crystal, space group, case, theory, remark, result, experimental value
ordered AlP₀.₅As₀.₅, P3m1, -, PBEsol, doubtful: it includes the strain energy of another functional's geometry, ΔHf -0.5 eV per atom, -
ordered TiCl₁.₅I₁.₅, Amm2, +1% uniaxial strain along [100], PBE+D3(BJ), -, longest center-to-vertex distance in the Ti coordination polyhedron 3.119 Å; mean strain normal to the load axis -0.146 %, -
Al₂NiB₆, C2/m, -, PBEsol, -, "ρ 4.002 g/cc; ⟨dNN⟩ 1.914 Å; a 8.183 Å; unit cell dimension b 2.986 Å; length of lattice vector c 6.081 Å; ∠(a, c) of the conventional cell 97.49 deg", -
Co2Si, Fm-3m, spins ferromagnetic, r²SCAN, -, computed Eg 0.0 eV, "Co2Si (Pnma): band gap = 0 eV (metallic, no gap)"
WSSe, P-3m1, +2.4% uniaxial strain along [1-100], GFN1-xTB (tight binding), -, lowest q = 0 optical phonon frequency ν_opt (minus sign if imaginary) 21.77 cm⁻¹, -
NiIr₂Fe, P4/mmm, -, SevenNet-l3i5 (machine-learned potential), not the ground state, VRH shear modulus G 96.76 GPa; aggregate Young's modulus Y (VRH) 258.2 GPa; C11 417.5 GPa; C12 133.2 GPa; C13 231.3 GPa; C33 313.4 GPa, -
Ge₂Sn₄S₃Se₃, P2/m, -, PBEsol, -, computed Eg 0.0 eV, -
AlInAsP, Pmm2, -, PBEsol, -, average electron effective mass 0.10 m0, -
TiTa3Co8, P3m1, +1.5% uniaxial strain along [0001], MACE-MPA-0 (machine-learned potential), -, mean atomic volume 13 Å³/atom, -
BiMnMg, F-43m, -, optB86b-vdW, -, DOS within ~0.2 eV of EF 0.889 states/eV per atom; mean Fermi velocity ⟨vF⟩ 2.421 10⁵ m/s; spin polarization P close to the Fermi level -77.68 %; largest single-site spin moment (m_max) 3.458 μB, -
PtCo₃Fe₄, P4/mmm, -, PET-OMat-S (machine-learned potential), without LO-TO splitting, highest phonon wavenumber at q = 0 (without LO–TO splitting) 281 cm⁻¹, -
PbZnBiCl, P-6m2, +1% biaxial strain in the (0001) plane, rev-vdW-DF2, -, a 3.552 Å; length of lattice vector c 20.65 Å; ρ 7.610 g/cc; ⟨dNN⟩ 2.874 Å; shortest Zn nearest-neighbour distance 2.334 Å; longest center-to-vertex distance in the Zn coordination polyhedron 2.457 Å, -
Sn3N4, I-43d, -, PBE, doubtful: it includes the strain energy of another functional's geometry, total energy with respect to the P63/m structure -9.50 meV/atom, -
zinc blende cadmium telluride, F-43m, +0.75% biaxial strain in the (001) plane, LDA, -, computed min. direct gap 0.622 eV, "unstrained CdTe (zinc blende, F-43m): band gap = 1.5 eV"
2H-tungsten diselenide, -, +4.5% shear strain between [1-100] and [0001], GFN1-xTB (tight binding), -, hole conductivity effective mass (directional harmonic mean) 0.771 m0; energy relative to the unstrained structure 1.860 meV/atom; shear component of the stress tensor 0.626 GPa, "WSe2 (monolayer, P63/mmc): hole mass = 0.45 m_e (monolayer, temperature dependence of Shubnikov-de Haas oscillation amplitude)"
Ir₃TiO₈, Cmmm, -, SevenNet-0 (machine-learned potential), -, mean atomic volume 11 Å³/atom, -
TiTa2WCo8, P3m1, -, PBEsol, -, ΔHf -0.2 eV per atom, -
NiAl2, P21/m, -, PBEsol, -, computed Eg 0.0 eV, -
Ni3Si, Pm-3m, -, CHGNet 0.3.0 (machine-learned potential), -, mean atomic volume 11 Å³/atom, -
Sn5MgO6, P4mm, "+1.6% biaxial strain in the (001) plane, other dimensions held", r²SCAN+D3(BJ), -, hole conductivity effective mass (directional harmonic mean) 1.434 m0; energy relative to the unstrained structure 4.854 meV/atom; mean in-plane stress σ∥ (positive = tensile) 3.028 GPa, -
ordered Cd₀.₅Zn₀.₅O, R3m, -1% biaxial strain in the (11-20) plane, SevenNet-l3i5+D3(BJ) (machine-learned potential), without LO-TO splitting, highest phonon wavenumber at q = 0 (without LO–TO splitting) 543 cm⁻¹, -
GaIn₂As₂P₅, R3m, -, PET-OMat-S (machine-learned potential), -, lowest q = 0 optical phonon frequency ν_opt (minus sign if imaginary) 42.64 cm⁻¹, -
Hg3SSeTe, P3m1, -, SevenNet-0 (machine-learned potential), without LO-TO splitting, highest phonon wavenumber at q = 0 (without LO–TO splitting) 236 cm⁻¹, -
CuPt-ordered In₀.₅Ga₀.₅P, R3m, -2% biaxial strain in the (0001) plane, PET-OMAD-S (machine-learned potential), -, energy relative to the unstrained structure 8.294 meV/atom; mean in-plane stress σ∥ (positive = tensile) -3.015 GPa, -